Simulation summary

Formula & Symmetry & Case & Method & Remark & Result & experiment \\
\hline
CdKNaS$_{4}$Sn & I$\bar{4}$ & +2.25% shear strain between [100] and [001] & HSE06 & - & theoretical smallest direct gap 3.101 eV; hole mass (harmonic mean over directions) 0.974 m_e; energy relative to the unstrained cell -0.163 meV/atom; shear stress 0.327 GPa & - \\
IS$_{2}$ & C2/m & - & TASK & - & theoretical smallest direct gap 1.386 eV & - \\
S$_{2}$Se$_{2}$Te$_{2}$W$_{3}$ & P3m1 & -1% biaxial strain in the (0001) plane & TASK & doubtful: the gap is so narrow that the bands may be crossed or inverted & theoretical smallest direct gap 0.180 eV & - \\
X2-O$_{5}$Sc$_{2}$Si & - & - & evGW0@r2SCAN & - & theoretical smallest direct gap 7.631 eV & - \\
BaO$_{3}$Ru & P2$_{1}$/m & on the lattice of SrRuO3 & rSCAN & - & theoretical smallest direct gap 0.789 eV & - \\
B$_{2}$SrTe$_{4}$ & I422 & - & AM05 & - & theoretical smallest direct gap 0.588 eV & - \\
Al$_{2}$As$_{3}$In$_{4}$Sb$_{3}$ & P$\bar{4}$m2 & +1.2% biaxial strain in the (001) plane & HSE06 & - & theoretical smallest direct gap 0.378 eV; median energy of the optical transitions 3.845 eV & - \\
rhombohedral KNbO$_{3}$ & R3m & - & DSH & - & theoretical smallest direct gap 5.976 eV & - \\
C$_{2}$H$_{6}$Zn & P2$_{1}$/c & - & r2SCAN-L & - & theoretical smallest direct gap 4.601 eV & - \\
ordered MgSi$_{0.5}$Ge$_{0.5}$O$_{3}$ & C2/m & - & PBEsol & - & theoretical smallest direct gap 3.645 eV & - \\
RbCdCO3H & P-6m2 & on the lattice of KCdCO3H & r2SCAN & - & theoretical smallest direct gap 1.910 eV & - \\
r-BN & R3m & - & DD-RSH-CAM & - & theoretical smallest direct gap 7.508 eV & BN (hexagonal (h-BN), P63/mmc): smallest direct gap = 6.45 eV (film, doped, 300 K, photocurrent excitation spectroscopy) \\